Simulation summary

LAK predicts that GeZr2O6 (C222) has a calculated band gap Eg of 4.6 eV.
CHGNet 0.3.0 (machine-learned potential) predicts that MgZn3O4 (Amm2) (-3% uniaxial strain along [010], other dimensions held) has an energy relative to the unstrained structure of 5.009 meV/atom and a stress along the uniaxial loading direction (positive for tension) of -4.315 GPa.
PBE+D3(BJ) predicts that SnTe2 (P6_3mc, #186) has a formation energy per atom of -0.1 eV/atom.
PBEsol predicts that Y2TaNbO8 (C222) has a calculated band gap Eg of 2.1 eV.
PBEsol gives Cs2CdSnCl6 (P4/mmm, #123) a D_calc of 3.791 g/cm3, an average nearest-neighbor distance ⟨dNN⟩ of 2.849 Å, a unit cell dimension a of 5.408 Å, a c of 10.63 Å and an average distance from the Cd site to its 6 nearest neighbors of 2.647 Å.
PBEsol predicts that TiMoN (Fdd2, #43) has a D_calc of 7.395 g/cm3 and an average nearest-neighbor distance ⟨dNN⟩ of 2.040 Å.
PBE gives OsSnTe (Pmn2_1, #31) a calculated band gap Eg of 0.5 eV.
LDA predicts that CoB (Pnma, #62) (+0.8% (001) biaxial strain) has a cell volume per atom of 7 A^3/atom. When unstrained CoB (Pnma) is measured, the volume is 7.86 Å³/atom (diffraction).